At the r2SCAN level, TlW6Br9Cl4 (Imm2) shows an electronic permittivity by r2SCAN of 4.47. According to PBE, type-a potassium copper trifluoride has a largest atomic moment of 0.60 μB, a magnetisation of 0.00 T and a lead of parallel spins over the best other order of -70 meV per magnetic atom. As measured, it has an ordered moment of 0.49 μB (for Cu, neutron diffraction). According to r2SCAN, LuSi (Cmcm) has a density of 8.50 g/cm³, an energy above competing phases of -80 meV/atom, a cohesive energy of 5.35 eV/atom and a states at Fermi level of 0.42 per eV per atom. In experiments on it, the density is 8.461 g/cm³ (X-ray). According to r2SCAN+rVV10, Li2HfTeO6 (R3) has a density of 6.58 g/cm³, an energy above competing phases of -11 meV/atom and a cohesive energy of 5.33 eV/atom.